Computed values

intermetallic TbTh2Al7 [Cmmm, no. 65]
functional: r²SCAN
remark: 4f levels left out
theoretical band gap: 0.00 eV

beta-Ag2MoO4
functional: HSE06
theoretical band gap: 3.59 eV
observed: optical gap 3.38 eV (the highest of five samples, the lowest being 3.30 eV, at an unstated temperature, by diffuse reflectance, on a powder)

α-GeS
functional: HSE06
theoretical band gap: 1.69 eV
observed: band gap 1.65 eV (orthorhombic, direct)

TlHgAsS3 [Cmce, no. 64]
functional: HSE06
theoretical band gap: 2.07 eV

LiBiO3 [C2/m]
functional: r²SCAN+rVV10
theoretical band gap: 1.55 eV
observed: LiBiO3 (Pccn): band gap 1.63 eV

ordered RaTe0.5Se0.5 [R-3m, no. 166]
functional: HSE06
theoretical band gap: 2.64 eV

TbCu2In [Fm-3m]
functional: r²SCAN
remark: 4f levels left out
theoretical band gap: 0.00 eV

luzonite Ga0.75Al0.25As [P-43m, no. 215]
functional: HSE06
theoretical band gap: 1.74 eV
observed: Ga0.75Al0.25As (alloy, F-43m): band gap 1.81 eV (film, 300 K, direct, reflectivity)

molybdenum nitride MoN2 [I-42d, no. 122]
functional: r²SCAN+rVV10
theoretical band gap: 0.55 eV

nordenskiöldine (CaSn(BO3)2)
functional: DD-r²SCANH with spin-orbit coupling
theoretical band gap: 7.78 eV

AcSBr [Pnma, no. 62]
functional: r²SCAN+rVV10
theoretical band gap: 3.25 eV

strontium platinum phosphide SrPtP [P21/c, no. 14]
functional: r²SCAN
theoretical band gap: 0.00 eV

NbS2I2 [P-1, no. 2]
functional: an optimally tuned hybrid with spin-orbit coupling
theoretical band gap: 2.15 eV

ThZnAsN [Cmc21, no. 36]
functional: HSE06+D3
theoretical band gap: 1.54 eV

lithium iridium selenide LiIrSe2 [P63/mmc, no. 194]
functional: r²SCAN
theoretical band gap: 0.77 eV

sodium lanthanum sulfide NaLaS2 [P2/m, no. 10]
functional: HSE06
theoretical band gap: 2.82 eV

Ni5Al3Si7 [Cmmm]
functional: r²SCAN
theoretical band gap: 0.00 eV

NiAs-type RhTe
functional: r²SCAN
theoretical band gap: 0.00 eV

molybdenum sulfide MoS3 [P21/m, no. 11], non-spin-polarized
functional: r²SCAN+rVV10
theoretical band gap: 0.00 eV

Ag2MgF4 [I4/mmm]
functional: HSE06
theoretical band gap: 3.42 eV

cesium lithium tungsten oxide CsLiWO4 [I-4, no. 82]
functional: DD-r²SCANH with spin-orbit coupling
theoretical band gap: 8.51 eV

Sr3(BO3)2 [R-3c]
functional: DD-r²SCANH with spin-orbit coupling
theoretical band gap: 8.15 eV

radium zinc phosphide Ra2ZnP2 [Ibam, no. 72]
functional: HSE06
theoretical band gap: 1.27 eV

TlBiF8 [P1]
functional: r²SCAN+rVV10
theoretical band gap: 2.21 eV

ThAlCN [Cmcm, no. 63]
functional: HSE06
theoretical band gap: 0.00 eV

defect chalcopyrite HgGa2Se4 [I-4, no. 82]
functional: HSE06
theoretical band gap: 1.86 eV
observed: band gap 1.95 eV

Cs2NaBiBr6 [Fm-3m]
functional: HSE06
theoretical band gap: 3.87 eV

vacancy-ordered double perovskite Rb2TeBr6
functional: HSE06
theoretical band gap: 2.42 eV
observed: optical gap 2.07 eV (powder, UV-visible absorption edge)

SrHgP2S6 [P312, no. 149]
functional: HSE06
theoretical band gap: 2.43 eV

ZrSn5S12 [P2/m]
functional: HSE06+D3
theoretical band gap: 1.41 eV

MgZnO2 [P4/mmm]
functional: r²SCAN+rVV10
theoretical band gap: 2.34 eV
observed: MgZnO2 (alloy, P63mc): band gap 4.5 eV (film)

cobalt rhodium iridium phosphide CoRh3Ir2P3 [Pmmm, no. 47]
functional: r²SCAN
theoretical band gap: 0.00 eV